Computed values

rhombohedral Cd3Mg2S4Se (R3m, no. 160), +0.75% biaxial strain in the (10-10) plane by HSE06 hybrid DFT => theoretical bandgap energy 2.04 eV
cubic Ni4PdSc (F-43m, no. 216), +3% uniaxial strain along [110] by r2SCAN meta-GGA => theoretical bandgap energy 0.00 eV
tetragonal Ga2Co2La (I4/mmm, no. 139) by HSE06 hybrid DFT => theoretical bandgap energy 0.00 eV
monoclinic strontium monoaluminate (C2, no. 5), +1.5% biaxial strain in the (010) plane by HSE06 hybrid DFT => theoretical bandgap energy 5.76 eV [measured: unstrained SrAl2O4 (P21): band gap 6.5 eV]